| Compound | Symmetry | Case | Method | Remark | Result | lab value |
|---|---|---|---|---|---|---|
| hexagonal CaCdPb | P-62m, no. 189 | - | r²SCAN | - | N(E) within ~0.2 eV of EF 0.156 states/eV per atom | - |
| tetragonal cupric oxide | P42/mmc, no. 131 | ε = +2% along [100], all other strain components zero | GGA-PBE | - | N(E) within ~0.2 eV of EF 0.561 states/eV per atom; Fermi-surface average of vF 2.935 10⁵ m/s; energy relative to the unstrained structure 2.499 meV atom⁻¹; uniaxial stress (tension positive) 3.780 GPa | - |
| TiSnS2Se2 | - | free-standing 2D crystal | BLYP | - | N(E) within ~0.2 eV of EF 0.173 states/eV per atom | - |
| Heusler Ni2MnGe | Fm-3m | at 3 GPa | r²SCAN | - | N(E) within ~0.2 eV of EF 0.530 states/eV per atom; Fermi-surface average of vF 5.062 10⁵ m/s; spin polarization near the Fermi level -22.37 %; maximum atom-resolved spin moment 3.640 Bohr magnetons | - |
| Co2NiSi6 | I4/mmm | -0.8% biaxial strain in the (110) plane | vdW-DF2 | - | N(E) within ~0.2 eV of EF 0.311 states/eV per atom; energy relative to the unstrained structure 0.894 meV atom⁻¹; direction-averaged in-plane stress σip (positive for tension) -1.247 GPa | - |
| WMoN2 | P-3m1 | - | DFT-LDA | - | N(E) within ~0.2 eV of EF 0.449 states/eV per atom; Fermi-surface average of vF 7.224 10⁵ m/s | - |
| AuCuSn2 | P-3m1 | - | GGA-PBEsol | - | N(E) within ~0.2 eV of EF 0.320 states/eV per atom; Fermi-surface average of vF 11.59 10⁵ m/s | - |
| hexagonal TiWGe | P-62m, no. 189 | P = 3 GPa | GGA-PBE | - | N(E) within ~0.2 eV of EF 0.875 states/eV per atom | - |
| tetragonal VWGe2Si2 | P4/mmm, no. 123 | - | optB86b-vdW | - | N(E) within ~0.2 eV of EF 0.363 states/eV per atom | - |
| orthorhombic PtNi3 | Cmmm, no. 65 | +3% shear, axes [010] and [100] | GGA-PBE | - | N(E) within ~0.2 eV of EF 1.587 states/eV per atom; spin polarization near the Fermi level -71.03 %; maximum atom-resolved spin moment 0.818 Bohr magnetons; energy relative to the unstrained structure 4.410 meV atom⁻¹; shear stress τ 3.810 GPa | - |
| ZnGeN2 | P-6m2 | - | rVV10 | - | N(E) within ~0.2 eV of EF 0.442 states/eV per atom; Fermi-surface average of vF 3.030 10⁵ m/s | - |
| CrSi | P213 | - | r²SCAN | - | N(E) within ~0.2 eV of EF 0.959 states/eV per atom | - |
| hexagonal BiSbS4 | P-6m2, no. 187 | - | PBE+D3(BJ) | - | N(E) within ~0.2 eV of EF 0.638 states/eV per atom | - |
| fcc silver | - | - | GGA-PBEsol | - | N(E) within ~0.2 eV of EF 0.262 states/eV per atom; Fermi-surface average of vF 14.21 10⁵ m/s; GH 35.15 GPa; E_VRH 95.97 GPa; C11 143.5 GPa; C12 106.1 GPa | shear modulus 28 GPa (approximate), Young's modulus 80 GPa (fcc, 293 K), C11 124 GPa (single crystal, 300 K), C12 93.7 GPa (single crystal, 300 K, adiabatic) |
| nickel phosphorus trisulfide | - | free-standing 2D crystal | DFT-LDA | not the ground state | N(E) within ~0.2 eV of EF 0.693 states/eV per atom; maximum atom-resolved spin moment 0.000 Bohr magnetons | - |
| trigonal TaNbSi | P3m1, no. 156 | - | LDA (VWN) | - | N(E) within ~0.2 eV of EF 0.503 states/eV per atom; Fermi-surface average of vF 5.144 10⁵ m/s | - |